Computed values

1. SrCaN12 (F222): SG4 enthalpy of formation -0.2 eV per atom
2. InScAl3N5 (R3m), -2.4% uniaxial strain along [0001]: r2SCAN meta-GGA (remark: without LO-TO splitting) ω_max(Γ) 852 1/cm
3. Y2Ir2In (Immm), +3% biaxial strain in the (100) plane, other dimensions held: PET-OMAD-S (machine-learned potential) softest optical mode frequency at q = 0 (negative if unstable) 74.45 1/cm
4. BaSiP2O8 (C2/m): evGW@r2SCAN computed min. direct gap 8.911 eV
5. Nb4B2SnAs (P-6m2): HISS computed energy gap 0.0 eV
6. LiTaN2 (I-42d): PET-MAD-S 1.6 (machine-learned potential) (remark: without LO-TO splitting) ω_max(Γ) 883 1/cm
7. Ca2Pd2Zn (C2/m): DFT (PBEsol) average volume per atom 21 Å^3/atom
8. LiCaBN2 (I-4m2): PET-MAD-S 1.6 (machine-learned potential) (remark: without LO-TO splitting) ω_max(Γ) 1649 1/cm
9. Nb5Pb3 (Cmmm): DFT-LDA DOS within ~0.2 eV of E_F 0.722 states/eV per atom
10. Cs2ZrF6 (P-3m1): r2SCAN meta-GGA density 4.429 g/cm^3, mean nearest-neighbour (NN) spacing 2.259 Å, lattice parameter a 6.400 Å, c 4.979 Å, mean Zr-site bond distance (CN = 6) 2.019 Å; vs measured: a = 6.41, c = 5.01 Å (diffraction)
11. BaPtWO6 (P312): DFT-LDA average volume per atom 15 Å^3/atom
12. antiperovskite Cr3PtN: r2SCAN meta-GGA (remark: not the ground state; doubtful) DOS within ~0.4 eV of E_F 1.218 states/eV per atom